WPt (P4/mmm) by PET-MAD-S 1.6 (machine-learned potential) => energy of formation -0.20 eV/atom
zincblende InP, (110) face, film 8.3 angstroms in thickness by GGA-PBEsol => ionization energy 5.23 eV; vs experiment: ionisation energy = 5.77 eV (single crystal, (110) face, 1x1 surface)
Cu₂S₃Sn (Cc), (010) face, film 17.1 angstroms in thickness by PBE+D3(BJ) (remark: doubtful: it includes the strain energy of another functional's geometry) => surface energy 0.72 J/m2
ordered Sb₂S₁.₅Se₁.₅ (P2/m), isolated sheet, 2-layer-thick film by PBE+D3 => mean electron mass 0.14 m_e
MgScAlO4 (R3m), (11-20) surface, 4.9 Å film by r2SCAN meta-GGA => surface energy 1.56 J/m2
InSb-IV (Cmcm) by BLYP => density of states within about 0.4 eV of the Fermi level 0.360 states/eV per atom
W2S3Se (Pm), sheet, 2 layers by PBE+D3(BJ) => cleavage energy 0.59 J/m2
ZrTiS2Se2 (Pm), sheet, 2 layers by r2SCAN meta-GGA (remark: doubtful: the gap is so narrow that the bands may be crossed or inverted) => theoretical smallest direct gap 0.149 eV
Co₂Fe₂NiPt (Amm2), (010) face, film 7.3 angstroms in thickness by GGA-PBEsol => work function 4.82 eV
BGaNP (Pmn2₁) by PET-OMat-S (machine-learned potential) => volume 11.9 Å³/atom
Br₅ClF₆Ti₃ (C2) by PET-MAD-S 1.6+D3(BJ) (machine-learned potential) (remark: doubtful: the cell and its end members may not have kept one structure) => energy of mixing from TiF2Cl2 and TiF2Br2 in the Cmmm structure -0.878 meV/atom
CuInTe2 (I-42d), (110) surface, 6.5 Å film by HSE06 hybrid DFT => theoretical band gap 0.82 eV; vs experiment: bulk CuInTe2 (I-42d): band gap = 0.96 eV